Calculations on W4Se7Te (Cm) (+0.8% uniaxial strain along [010]) with PBE+D3(BJ) yield a longest W bond length in the first coordination shell of 2.712 Å and an average transverse strain of -0.134 %. Calculations on a two-dimensional structure of ordered Sn0.5Ge0.5Se with PBE yield a cell parameter a of 4.106 Å, a b of 4.430 Å, a ⟨dNN⟩ of 2.625 Å and a thickness between the outermost atoms of 2.692 Å. Experimentally, IrMo (Pmma) has a volume of 14.64 Å³/atom (diffraction). Calculations on IrMo (No. 187) with PBEsol yield a V/N of 14.6 Å3/atom. As measured, Co (cubic close-packed (fcc), nanocrystalline, Fm-3m) has an ordered moment of 1.8 μB (film, 21.6 nm, for Co, 300 K, SQUID magnetometry). Calculations on fcc Co (↑↓↑↓ spin stacking of (111) planes) with r²SCAN yield a DOS near EF (about ±0.4 eV) of 1.221 states/eV per atom and a maximum local spin moment of 1.488 μB. Calculations on PtMn3N (No. 115) with r²SCAN yield a heat of formation of -0.69 eV/atom. With PW91, we obtain for cubic SrVO3 (Pm-3m) (spins ferromagnetic) (remark: doubtful: it includes the strain energy of another functional's geometry) a heat of formation of -2.81 eV/atom. Calculations on Sc2PbZrO6 (P4/mmm) with SevenNet-0 (machine-learned potential) (remark: without LO-TO splitting) yield an ω_max(Γ) of 836 cm⁻¹. Calculations on ordered Hf0.25Ti0.75O2 (No. 10) (+2.4% equibiaxial strain in (001)) with PBE yield a V/N of 11.4 Å3/atom. With HSEsol, we obtain for SiSSe (No. 156) a calculated bandgap of 1.30 eV. With r²SCAN, we obtain for RhFe3N (No. 221) (-0.8% equibiaxial strain in (111)) (remark: doubtful) a V/N of 11.4 Å3/atom. With PET-MAD-S 1.6 (machine-learned potential), we obtain for AuCuSnSb (P3m1) a V/N of 21.1 Å3/atom. With r2SCAN+rVV10, we obtain for Pb2CuN2 (I4/mmm) (remark: doubtful) a DOS near EF (about ±0.2 eV) of 0.303 states/eV per atom. Calculations on ZrSiC2 (No. 156) with PBEsol yield a calculated bandgap of 0.70 eV. With PBEsol, we obtain for Al4ScYN6 (No. 8) a harmonic mean of the directional hole effective masses of 1.482 m₀. Calculations on SrIn (Pm-3m) with r2SCAN+D3(BJ) yield a DOS near EF (about ±0.2 eV) of 0.513 states/eV per atom and an average Fermi velocity of 8.521 10⁵ m/s. Calculations on ordered MgS0.5Se0.5 (No. 115) with PBEsol yield a Hill-averaged shear modulus GH of 16.36 GPa, an E_Hill of 44.44 GPa, an elastic stiffness constant C11 of 78.83 GPa, an elastic stiffness constant C12 of 31.59 GPa and an elastic stiffness constant C13 of 46.23 GPa. Calculations on Ru2PtNi (Cmmm) with PBE yield a heat of formation of 0.14 eV/atom. With PBEsol, we obtain for NiPt2RuSi4 (No. 6) a ρ_calc of 9.979 g/cm3, a ⟨dNN⟩ of 2.379 Å, a cell parameter a of 5.452 Å, a b of 3.326 Å, a unit-cell edge length c of 6.078 Å and a cell angle beta (conventional cell) of 90.06 deg. With r²SCAN, we obtain for MgPbCs2Br6 (No. 123) a heat of formation of -1.76 eV/atom. With PBE, we obtain for ordered Hf0.5Zr0.5MoO4 (No. 10) (remark: doubtful) a harmonic mean of the directional hole effective masses of 1.333 m₀ and a maximum local spin moment of 1.248 μB. Calculations on ordered W0.5Mo0.5SSe (No. 187) (+3.6% equibiaxial strain in (0001)) with PBE+D3(BJ) yield a cell parameter a of 3.329 Å, a unit-cell edge length c of 12.26 Å, a ρ_calc of 7.082 g/cm3, a ⟨dNN⟩ of 2.494 Å, a shortest Se–X distance (X in the first shell) of 2.543 Å and a longest Se bond length in the first coordination shell of 2.543 Å. With PBE, we obtain for RuPd2Ni3Si3 (Amm2) (+3% biaxial strain in the (001) plane, other dimensions held) a DOS near EF (about ±0.2 eV) of 0.522 states/eV per atom. With PBE+D3(BJ), we obtain for ordered PtS0.25SeTe0.75 (No. 156) (-1.5% equibiaxial strain in (0001)) a total energy per atom referenced to zero strain of 5.355 meV per atom and a mean in-plane stress (negative in compression) of -2.783 GPa. Calculations on Hf3TiO8 (P-4m2) with HSE06 yield a calculated bandgap of 3.85 eV. Calculations on PdCoFe2 (No. 99) with MACE-MPA-0 (machine-learned potential) yield a heat of formation of -0.01 eV/atom. Calculations on Sn2Ge2SSe3 (Pm) (+2.4% uniaxial strain along [100]) with PBEsol0 yield a calculated minimum direct band gap of 2.012 eV. Measurements on Ca (Fm-3m) find a volume of 43.93 Å³/atom (298 K, diffraction). With r²SCAN, we obtain for Ca (Im-3m) a V/N of 43.3 Å3/atom. With PBE+D3(BJ), we obtain for BiSb3S3Te3 (R3m) (-3% uniaxial strain along [100], other dimensions held) a ⟨dNN⟩ of 2.810 Å, a shortest Bi–X distance (X in the first shell) of 2.716 Å and a longest Bi bond length in the first coordination shell of 2.737 Å. With PBEsol, we obtain for FeSb2 (No. 58) (remark: doubtful) a DOS near EF (about ±0.2 eV) of 0.496 states/eV per atom. With rigid-ion Morse (force field), we obtain for Mg3ZnO4 (Cmmm) (-1.6% uniaxial strain along [010]) a minimum optical phonon frequency ω_min at the Γ point (imaginary modes negative) of 163.2 cm⁻¹. Experimentally, unstrained SiC (zincblende, F-43m) has an electron mass of 0.31 m_e. With PBE+D3, we obtain for 3C-SiC (F-43m) (-1.5% biaxial strain in the (111) plane) an effective mass of electrons of 0.29 m₀. With EAM (force field), we obtain for Cu2Ni3Co3 (No. 25) ((100) plane strained biaxially by +2%, remaining dimensions unchanged) a total energy per atom referenced to zero strain of 9.730 meV per atom and a mean in-plane stress (negative in compression) of 6.494 GPa.